DFT (r2SCAN) run on Sr4As2O [I4/mmm] finished: computed widest gap near the Fermi level = 1.542 eV, computed gap between filled and empty levels = 1.542 eV
PBE0 run on InGa2N3 [P3m1] finished: computed widest gap near the Fermi level = 2.140 eV, computed gap between filled and empty levels = 2.140 eV
PBE0 run on Ti2Si3C5 [P3m1], point defect V_C^{0} (site 2 of 5), 30-atom cell finished: computed widest gap near the Fermi level = 1.482 eV, computed gap between filled and empty levels = 0.000 eV
revPBE run on Zn2GeSiN4 [Pc], point defect S_N (site 3 of 4), 6.25% S finished: computed widest gap near the Fermi level = 2.558 eV, computed gap between filled and empty levels = 0.000 eV
DFT (r2SCAN) run on SnSiGeO6 [P1] finished: computed widest gap near the Fermi level = 3.721 eV, computed gap between filled and empty levels = 3.721 eV
DFT (r2SCAN) run on demicheleite-(I) (BiSI) [Pnma] finished: computed widest gap near the Fermi level = 2.196 eV, computed gap between filled and empty levels = 2.196 eV; vs lab value: band gap = 1.63 eV (band-edge photoluminescence peak at room temperature)
PBE+D3(BJ) run on SbBr3 [R-3], Cd substituting for Sb, 1 in 8 finished: computed widest gap near the Fermi level = 2.420 eV, computed gap between filled and empty levels = 0.000 eV
PBEsol0 run on BaSrMgTeO6 [F-43m], point defect N_O, 16.7% N (remark: doubtful) finished: computed widest gap near the Fermi level = 1.652 eV
WC run on La2O2Se [P-3m1], As substituting for Se, 1 in 6 (remark: doubtful: the moment doesn't fit the electron count, so bands are partly filled on this k-mesh) finished: computed widest gap near the Fermi level = 1.567 eV, computed gap between filled and empty levels = 0.000 eV
hybrid DFT (HSE06) run on InGaAlAs3 [P3m1] finished: computed widest gap near the Fermi level = 0.817 eV, computed gap between filled and empty levels = 0.817 eV
DFT (PBEsol) run on zinc-blende GaN [F-43m] finished: computed widest gap near the Fermi level = 1.716 eV, computed gap between filled and empty levels = 1.716 eV; vs lab value: band gap = 3.3 eV (zincblende, 0 K)
HSE06@PBE run on InGa2AlO6 [R3], point defect Al_In^{0}, 40-atom cell finished: computed widest gap near the Fermi level = 4.323 eV, computed gap between filled and empty levels = 4.323 eV
hybrid DFT (HSE06) run on MgZn7S6Se2 [P3m1], point defect Sb_S (site 6 of 6), 5.56% Sb finished: computed widest gap near the Fermi level = 2.154 eV, computed gap between filled and empty levels = 0.000 eV
DFT (PBEsol) run on SnSiO4 [P21], neutral O vacancy (site 2 of 4), 24-atom cell finished: computed widest gap near the Fermi level = 2.826 eV, computed gap between filled and empty levels = 2.826 eV
DFT (PBE) run on monoclinic HfO2 [P21/c] finished: computed widest gap near the Fermi level = 3.957 eV, computed gap between filled and empty levels = 3.957 eV; vs lab value: band gap = 5.9 eV
PBE+D3 run on ordered Mg0.75Zn0.25O [Pmmm] finished: computed widest gap near the Fermi level = 3.085 eV, computed gap between filled and empty levels = 3.085 eV